Compound; Space group; Method; Atomic volume [Å³ per atom]; experiment
ReW2S5Se; Cm, no. 8; r2SCAN+D3(BJ); 18.3; -
Al2Cu3Y2; C2/m, no. 12; r²SCAN; 18.2; -
SnNiErLi; F-43m, no. 216; MACE-MPA-0 (machine-learned potential); 17.2; -
K2ZrF6; C2/c; PBEsol; 14.4; volume = 14.49 Å³/atom (295 K, diffraction)
Mg2Ge3O8; C2/m, no. 12; r²SCAN; 10.3; -
KTlO; C2/m; HSE06; 23.9; volume = 23.41 Å³/atom (diffraction)
Al6AuAg7; Amm2, no. 38; EAM (force field); 17.4; -
ordered CuAl0.5Ga0.5Te2; C2, no. 5; PBEsol; 26.9; -
PdSi2; Pnnm; HISS; 15.5; -
Sn3Nb2; Cmce, no. 64; PBEsol; 20.9; -
ordered Ga0.5Al0.5Te0.125Se0.375S0.5; P3m1, no. 156; r2SCAN+D3(BJ); 23.9; -
Ta3W2Mo; P3m1; PBEsol; 16.4; -
Al2Cu2Y; Fmmm, no. 69; r²SCAN; 17.4; -
chalcopyrite AlCuS2; I-42d, no. 122; PET-OMat-S (machine-learned potential); 18.7; volume = 18.38 Å³/atom (diffraction)
PtNi5Al6; Cmmm; r²SCAN; 12.2; -
MnCr3O8; Cm, no. 8; r2SCAN+rVV10; 10.8; -
ZrRhAs; F-43m; PBEsol; 18.4; -
Ir6ZrHfB; F-43m, no. 216; r²SCAN; 14.6; -
ordered In0.75Ga0.25As0.5Sb0.5; Amm2, no. 38; HSE06; 30.2; -
AlGa2Co3; P4/mmm, no. 123; PET-OMat-S (machine-learned potential); 11.8; -
Ni2Pt2Fe; R3m, no. 160; r²SCAN; 13.1; -
PbTe2; Pnnm, no. 58; r²SCAN; 39.5; -
ordered BiAsSe2Te0.5S0.5; P2/m, no. 10; rev-vdW-DF2; 26.6; -
SnInRu; P4/mbm, no. 127; MACE-MPA-0 (machine-learned potential); 20.4; -
PtMoTi3; Cmcm, no. 63; r²SCAN; 15.6; -
La2GeI2; R-3m; rVV10; 37.9; volume = 37.51 Å³/atom (diffraction)
Ni12PdCoPt2; Fmm2, no. 42; PET-OMat-S (machine-learned potential); 11.8; -
ordered Hg0.2Cd0.8S0.2Te0.8; I-4, no. 82; GAM; 36.1; -
PtPdFe2Hf4Sb4; I-4, no. 82; r2SCAN+rVV10; 19.6; -
PdMoTi2; Fm-3m, no. 225; r²SCAN; 15.4; -
Zn3Be2SSe4; Imm2, no. 44; HSE06; 19.9; -
SnP2; Pa-3; MACE-MPA-0 (machine-learned potential); 21.4; -